Computed values

Q: What does PBE+D3(BJ) give for LaLuTe6 (Amm2, orthorhombic)?
A: The lattice parameter a is 4.307 Å, the length of lattice vector b is 4.324 Å, the cell parameter along the c axis is 25.51 Å, the crystal density is 7.547 g/cm³, the mean nearest-neighbour (NN) spacing is 3.104 Å and the shortest bond length from Lu to its first coordination sphere is 3.120 Å.

Task: estimate the DFT-LDA result for Mg4PbSe5 (Imm2, orthorhombic).
Answer: crystal density 4.236 g/cm³, mean nearest-neighbour (NN) spacing 2.577 Å, lattice parameter a 4.203 Å, length of lattice vector b 21.92 Å, cell parameter along the c axis 5.950 Å and mean distance between the magnesium site and the 4 closest atoms 2.552 Å

Q: What does GGA-PBEsol give for AlGa2ScN4 (P-42m, tetragonal) (-1% isotropic strain within the (001) plane)?
A: The lattice parameter a is 4.534 Å, the cell parameter along the c axis is 4.571 Å, the crystal density is 4.726 g/cm³, the mean nearest-neighbour (NN) spacing is 1.938 Å, the shortest bond length from N to its first coordination sphere is 1.906 Å and the largest N–ligand distance in the first coordination shell is 2.050 Å.

Task: estimate the GGA-PBE result for NiCoSrBaO5 (Pmmm, orthorhombic).
Answer: net magnetic moment μ 0.47 μB/atom

Q: What does rev-vdW-DF2 give for ordered Sn0.5Si0.5C (P-6m2, hexagonal)?
A: The average electron effective mass is 0.32 m_e.

Q: What does GGA-PBEsol give for AuScO3 (C2/c)?
A: The average electron effective mass is 1.05 m_e.

Task: estimate the r²SCAN result for W2CGe (P63/mmc, hexagonal).
Answer: DOS near EF (about ±0.2 eV) 0.441 states/eV per atom

Task: estimate the GFN1-xTB (tight binding) result for wurtzite gallium phosphide (P63mc, hexagonal) ((0001) biaxial strain, ε∥ = +1.5%, ε⊥ = 0).
Answer: energy difference ΔE with respect to the unstrained lattice 5.211 meV/atom and direction-averaged in-plane stress σip (positive for tension) 2.384 GPa

Q: What does GGA-PBEsol give for a sheet of VTiO4 (εyy = +1.5%, other strain components zero, y in-plane and ⊥ shortest lattice vector)?
A: The work function φ is 6.24 eV.

Q: What does MACE-MPA-0 (machine-learned potential) give for NiPdFe2 (P4/mmm, tetragonal)?
A: The E_f is -0.02 eV atom⁻¹.

Task: estimate the GGA-PBE result for B3Al2Sb5 (C2, monoclinic).
Answer: average electron effective mass 0.31 m_e

Q: What does GGA-PBEsol give for wurtzite magnesium oxide (pressurized to 6 GPa)?
A: The lattice parameter a is 3.441 Å, the cell parameter along the c axis is 4.137 Å, the crystal density is 3.155 g/cm³, the mean nearest-neighbour (NN) spacing is 1.987 Å, the shortest bond length from O to its first coordination sphere is 1.987 Å and the largest O–ligand distance in the first coordination shell is 2.069 Å.
When MgO (periclase, Fm-3m) at ambient pressure is measured, the density is 3581 kg/m³ (X-ray density).

Task: estimate the optB88-vdW result for MnHfB (P-62m, hexagonal).
Answer: E_f -0.57 eV atom⁻¹

Q: What does GGA-PBEsol give for a sheet of ReSSe?
A: The DOS near EF (about ±0.2 eV) is 0.550 states/eV per atom and the average two-dimensional elastic modulus E2D is 125.6 N/m.

Q: What does DFT-LDA give for Ba2SrTi3O9 (P4mm) (-0.8% biaxial strain in the (001) plane)?
A: The energy difference ΔE with respect to the unstrained lattice is 1.888 meV/atom and the direction-averaged in-plane stress σip (positive for tension) is -2.957 GPa.

Q: What does DFT-LDA give for C15 Zn2Zr (Fd-3m, cubic) (pressurized to 7.5 GPa)?
A: The volume per atom is 14.7 Å3/atom.
Experiment gives Zn2Zr (Fd-3m) at ambient pressure a volume of 16.86 Å³/atom (diffraction).

Task: estimate the GGA-PBE result for Al2YLuO6 (P-3m1, trigonal) (fixed LaYAl2O6 cell).
Answer: mean nearest-neighbour (NN) spacing 1.982 Å and mean distance between the lutetium site and the 6 closest atoms 2.302 Å

Q: What does r²SCAN+D3(BJ) give for beta-silver telluride (P21/c, monoclinic) (remark: doubtful)?
A: The DOS near EF (about ±0.4 eV) is 0.040 states/eV per atom.

Q: What does GGA-PBE give for WTiCo2O8 (Amm2, orthorhombic) (fixed Co2ZrWO8 cell)?
A: The mean nearest-neighbour (NN) spacing is 1.809 Å and the mean distance between the titanium site and the 4 closest atoms is 1.844 Å.

Task: estimate the r²SCAN result for CuK2SbCl6 (Fm-3m, cubic) (fixed K2CuSbBr6 cell).
Answer: computed direct gap Eg,dir 1.627 eV

Q: What does GGA-PBEsol give for ZrHfCN (P3m1, trigonal) (uniaxial strain ∥ [1-100]: +2.4%)?
A: The DOS near EF (about ±0.2 eV) is 0.333 states/eV per atom, the Fermi velocity averaged over the Fermi surface is 4.913 10⁵ m/s, the energy difference ΔE with respect to the unstrained lattice is 8.826 meV/atom and the applied uniaxial stress (σ > 0 for tension) is 9.754 GPa.

Q: What does GGA-PBE give for Al9Ru2 (P21/c, monoclinic) (pressurized to 6 GPa)?
A: The largest Ru–ligand distance in the first coordination shell is 2.553 Å and the volume strain εV is -5.320 %.

Q: What does GFN1-xTB (tight binding) give for W4SSe7 (P3m1) (-3% uniaxial strain along [11-20], other dimensions held) (remark: doubtful)?
A: The average electron effective mass is 0.61 m_e.

Q: What does r²SCAN give for ZnCdSSe (P3m1, trigonal) (-1.5% isotropic strain within the (11-20) plane)?
A: The volume per atom is 23.7 Å3/atom.